{"formula": "Ni₂HfAs₂", "sg": "P3̄m1, trigonal", "xc": "PET-OMat-S (machine-learned potential)", "formation energy per atom [eV per atom]": -0.55}
{"formula": "SrCaCdTeO6", "sg": "Cm", "xc": "PBEsol", "formation energy per atom [eV per atom]": -2.00}
{"formula": "Y₂IrAuC", "sg": "P4/mmm, tetragonal", "xc": "r2SCAN", "ρ_0λ along c [10⁻¹⁶ Ω m²]": 15.65}
{"formula": "ordered Cd₀.₇₅Zn₀.₂₅S₀.₅Te₀.₅", "sg": "Pmm2, orthorhombic", "xc": "SOGGA11-X", "calculated minimum direct band gap [eV]": 3.127}
{"formula": "CaMg₂Sb₂", "sg": "P3̄m1, trigonal", "case": "biaxially strained by +1% in the (0001) plane", "xc": "PET-OMat-S (machine-learned potential)", "orientation-averaged phonon thermal conductivity at 300 K [W/(m·K)]": 3.942, "phonon thermal conductivity perpendicular to the c-axis at 300 K [W/(m·K)]": 4.020, "c-axis phonon thermal conductivity κ_ph at T = 300 K [W/(m·K)]": 3.786, "mean κ_lat of the monoisotopic crystal at T = 300 K [W/(m·K)]": 3.980, "observed": "unstrained CaMg2Sb2 (P-3m1): thermal conductivity = 4.55 W/(m K) (polycrystal, 295 K, laser flash)"}
{"formula": "PH₂F₃", "sg": "Cmcm, orthorhombic", "case": "under 1 GPa", "xc": "PBEsol+D3", "calculated minimum direct band gap [eV]": 5.680}
{"formula": "Ta₁₀PdPt", "sg": "C2/m, monoclinic", "xc": "rVV10", "remark": "doubtful: it includes the strain energy of another functional's geometry", "formation energy per atom [eV per atom]": -0.12}
{"formula": "monoclinic WP₂", "case": "biaxially strained by +1.5% in the (100) plane", "xc": "HSE06", "calculated electronic band gap [eV]": 0.00, "observed": "unstrained WP2 (Cmc21): band gap = 0 eV (a metal, no gap)"}
{"formula": "VSn2S2Se4", "sg": "P3m1", "case": "on the lattice of TaSn2S2Se4", "xc": "HSE06", "calculated electronic band gap [eV]": 0.00}
{"formula": "ordered Sn₀.₂₅Ge₀.₇₅", "sg": "Pmn2₁, orthorhombic", "xc": "PBEsol", "N(E) within ~0.4 eV of E_F [states/eV per atom]": 0.091}
{"formula": "Cs3PS3", "sg": "R3m", "xc": "PBEsol", "remark": "doubtful", "conduction-band effective mass [m_e]": 0.68}
{"formula": "Nb₂MoAu", "sg": "P4/mmm, tetragonal", "xc": "HSE06", "min. optical phonon freq. at Γ (imag. as negative) [1/cm]": 110.8}